| Crystal | Space group | Functional | Remark | Result | measured |
|---|---|---|---|---|---|
| C14 GdRu₂ | - | BLYP | - | a-axis length 5.348 Å; c-axis length 9.177 Å | a = 5.276, c = 8.904 Å (MgZn2 type (C14)) |
| Li2O | Fm-3m | PBE0 | - | a-axis length 4.568 Å | a = 4.628 Å (antifluorite) |
| FeSi-type osmium monosilicide | - | vdW-DF3-opt2 | - | calculated smallest valence-to-conduction band separation at the same k-point 0.55 eV | band gap 0.34 eV (cubic FeSi type, 300 K) |
| rhombohedral bismuth | - | rev-vdW-DF2 | - | mean atomic volume 35.8 Å^3/atom | volume 35.07 Å³/atom (78 K, diffraction) |
| chalcopyrite CuInSe2 | I-42d | HSE | - | calculated bandgap energy 0.83 eV | band gap 1.0 eV (chalcopyrite, direct) |
| AlVTe₂O₈ | #14 | vdW-DF3-opt2 | - | a-axis length 7.844 Å; unit-cell parameter b 4.826 Å; c-axis length 17.581 Å; interaxial angle β 113.26 ° | a = 7.935 Å (298 K, X-ray diffraction, on the paper's own axes) |
| iron aluminate spinel | - | r2SCAN+U | - | formation energy from the elements -2.86 eV per atom | formation enthalpy -470 kcal/mol, or -2.91 eV/atom (298 K) |
| iron oxychloride | #59 | r²SCAN | - | spin magnetic moment of Fe 3.73 Bohr magnetons | - |
| orthorhombic bismuth niobate | - | r²SCAN | - | cohesion energy 5.65 eV per atom | - |
| rock-salt BaO | Fm-3m | PET-OMATPES (a learned potential that was trained on r2SCAN), at its own relaxed structure and not DFT's | - | formation energy from the elements -2.83 eV per atom | formation enthalpy -548 kJ/mol, or -2.84 eV/atom (298.15 K) |
| stannite-type copper cobalt tin sulfide | - | MS2 | without LO-TO splitting | top zone-centre optical mode 339 cm⁻¹ | - |
| FeB-type hafnium monosilicide | #62 | RPBE | - | a-axis length 6.946 Å; unit-cell parameter b 3.817 Å; c-axis length 5.279 Å | a = 6.889, b = 3.772, c = 5.223 Å (diffraction, on the paper's own axes) |